First-principles data

MgMn$_{4}$O$_{8}$ (P$\bar{1}$, no. 2) was studied in Boltzmann equation in r2SCAN+U, where its share of the lattice thermal conductivity that is tunnelling between modes at 300 K by the Boltzmann equation in r2SCAN+U equals 3.85 % and its mean width of the phonons, as a share of their frequency, in r2SCAN+U at 300 K equals 1.5 %.

ZnV$_{3}$O$_{8}$ (Iba2, no. 45) was studied in Boltzmann equation in r2SCAN+U, where its share of the lattice thermal conductivity that is tunnelling between modes at 300 K by the Boltzmann equation in r2SCAN+U equals 32.87 % and its mean width of the phonons, as a share of their frequency, at 300 K by the Boltzmann equation in r2SCAN+U equals 2.79 %.

Within Boltzmann equation in r2SCAN+U+rVV10, CdI2-type nickel dioxide is found to have a share of the lattice thermal conductivity that is tunnelling between modes at 300 K by the Boltzmann equation in r2SCAN+U of 0.06 %, a lattice thermal conductivity in its worst direction at 300 K by the Boltzmann equation in r2SCAN+U of 5.38 W/(m K), a ratio of the best direction's lattice thermal conductivity to the worst's at 300 K by the Boltzmann equation in r2SCAN+U of 77.41, a mean width of the phonons, as a share of their frequency, at 300 K by the Boltzmann equation in r2SCAN+U of 0.17 % and a mean lattice thermal conductivity in r2SCAN+U with dispersion forces at 300 K of 279.42 W/(m K).

Within Boltzmann equation in r2SCAN+U, Mg2MnWO6 (R3) is found to have a share of the lattice thermal conductivity that is tunnelling between modes at 300 K by the Boltzmann equation in r2SCAN+U of 5.21 % and a mean width of the phonons, as a share of their frequency, in r2SCAN+U at 300 K of 2.0 %.

double perovskite Ba$_{2}$MnMoO$_{6}$ was studied in Boltzmann equation in r2SCAN+U, where its share of the lattice thermal conductivity that is tunnelling between modes at 300 K by the Boltzmann equation in r2SCAN+U equals 9.94 % and its mean width of the phonons, as a share of their frequency, at 300 K by the Boltzmann equation in r2SCAN+U equals 2.89 %.

Within Boltzmann equation in r2SCAN+U, FeV$_{2}$O$_{6}$ (C2/c, no. 15) is found to have a share of the lattice thermal conductivity that is tunnelling between modes at 300 K by the Boltzmann equation in r2SCAN+U of 22.43 % and a mean width of the phonons, as a share of their frequency, at 300 K by the Boltzmann equation in r2SCAN+U of 4.23 %.

MnIn$_{2}$F$_{6}$ (P$\bar{1}$, no. 2) was studied in Boltzmann equation in r2SCAN+U, where its share of the lattice thermal conductivity that is tunnelling between modes at 300 K by the Boltzmann equation in r2SCAN+U equals 25.01 % and its mean width of the phonons, as a share of their frequency, in r2SCAN+U at 300 K equals 7.6 %.

NiSn(BO$_{3}$)$_{2}$ (R$\bar{3}$, no. 148) was studied in Boltzmann equation in r2SCAN+U, where its share of the lattice thermal conductivity that is tunnelling between modes at 300 K by the Boltzmann equation in r2SCAN+U equals 1.26 % and its mean width of the phonons, as a share of their frequency, at 300 K by the Boltzmann equation in r2SCAN+U equals 0.86 %.

In the lab, GeO2 (P42/mnm) shows a thermal conductivity of 52.9 W/(m K) (film, 1100 nm, along c, 300 K, time-domain thermoreflectance). germania (P$\bar{3}$1m, no. 162) was studied in Boltzmann equation in r2SCAN+U, where its share of the lattice thermal conductivity that is tunnelling between modes at 300 K by the Boltzmann equation in r2SCAN+U equals 1.93 %, its ratio of the best direction's lattice thermal conductivity to the worst's at 300 K by the Boltzmann equation in r2SCAN+U equals 1.17, its lattice thermal conductivity in its worst direction at 300 K by the Boltzmann equation in r2SCAN+U equals 20.79 W/(m K), its mean width of the phonons, as a share of their frequency, at 300 K by the Boltzmann equation in r2SCAN+U equals 1.16 %, its mean lattice thermal conductivity at 300 K by the Boltzmann equation in r2SCAN+U equals 21.99 W/(m K) and its mean lattice thermal conductivity in r2SCAN+U at 300 K in grains of 20 nm equals 7.72 W/(m K).

Gd$_{2}$W$_{4}$O$_{15}$ (P2$_{1}$/c, no. 14) was studied in Boltzmann equation in r2SCAN+U, where its share of the lattice thermal conductivity that is tunnelling between modes at 300 K by the Boltzmann equation in r2SCAN+U equals 36.61 % and its mean width of the phonons, as a share of their frequency, at 300 K by the Boltzmann equation in r2SCAN+U equals 4.48 %.

Nb$_{4}$VO$_{12}$ (P1, no. 1) was studied in Boltzmann equation in r2SCAN+U, where its share of the lattice thermal conductivity that is tunnelling between modes at 300 K by the Boltzmann equation in r2SCAN+U equals 14.15 % and its mean width of the phonons, as a share of their frequency, at 300 K by the Boltzmann equation in r2SCAN+U equals 3.08 %.

Ca$_{2}$V$_{3}$O$_{8}$ (C2/m, no. 12) was studied in Boltzmann equation in r2SCAN+U, where its share of the lattice thermal conductivity that is tunnelling between modes at 300 K by the Boltzmann equation in r2SCAN+U equals 10.06 % and its mean width of the phonons, as a share of their frequency, at 300 K by the Boltzmann equation in r2SCAN+U equals 3.50 %.